{"formula": "ScHf2P", "sg": "Cmcm", "xc": "PBEsol", "average volume per atom [Å³/atom]": 18.9}
{"formula": "MoW", "sg": "P4/mmm", "case": "3 + 3 superlattice", "xc": "OFR2", "average volume per atom [Å³/atom]": 15.6}
{"formula": "Ag2ScAlO4", "sg": "P2/m", "case": "1 + 1 superlattice", "xc": "HSE06", "average volume per atom [Å³/atom]": 12.4}
{"formula": "La2AuZnSiGe", "sg": "P3m1", "case": "2 + 2 superlattice", "xc": "PBEsol", "average volume per atom [Å³/atom]": 22.6}
{"formula": "GeO2", "sg": "I41/amd", "xc": "PBEsol", "average volume per atom [Å³/atom]": 10.5, "measured": "GeO2 (P42/mnm): volume 9.26 Å³/atom (diffraction)"}
{"formula": "MgMnSe2", "sg": "P4/mmm", "case": "1 + 1 superlattice", "xc": "WC", "remark": "not the ground state", "average volume per atom [Å³/atom]": 19.5}
{"formula": "Th2SnPbS6", "sg": "P-1", "case": "2 + 2 superlattice", "xc": "MACE-MPA-0+D3(BJ) (machine-learned potential)", "average volume per atom [Å³/atom]": 24.4}
{"formula": "Ta6AlGa", "sg": "C2/m", "case": "2 + 2 superlattice", "xc": "PBEsol", "average volume per atom [Å³/atom]": 17.0}
{"formula": "In4HgSeTeS", "sg": "P2/m", "case": "1 + 1 superlattice", "xc": "r²SCAN", "average volume per atom [Å³/atom]": 26.2}
{"formula": "NaLiPbGeBr3Cl3", "sg": "R3", "case": "2 + 2 superlattice", "xc": "PBEsol", "average volume per atom [Å³/atom]": 27.2}
{"formula": "NiAs-type aluminium arsenide", "xc": "r²SCAN", "average volume per atom [Å³/atom]": 18.1, "measured": "AlAs (F-43m): volume 22.67 Å³/atom (diffraction)"}
{"formula": "dizirconium silicide (Zr2Si)", "sg": "I4/mcm", "xc": "PET-OMat-S (machine-learned potential)", "average volume per atom [Å³/atom]": 19.5, "measured": "volume 19.29 Å³/atom (diffraction)"}
{"formula": "In4TeS", "sg": "Cm", "case": "1 + 1 superlattice", "xc": "PBEsol", "average volume per atom [Å³/atom]": 27.2}
{"formula": "CaPbCu4O6", "sg": "Pmm2", "case": "1 + 1 superlattice", "xc": "SevenNet-l3i5 (machine-learned potential)", "average volume per atom [Å³/atom]": 13.6}
{"formula": "YLuBiO2", "sg": "Cmme", "case": "2 + 2 superlattice", "xc": "PBEsol", "average volume per atom [Å³/atom]": 19.1}
{"formula": "TaNbPd", "sg": "P4/mbm", "case": "1 + 1 superlattice", "xc": "SevenNet-l3i5 (machine-learned potential)", "average volume per atom [Å³/atom]": 17.9}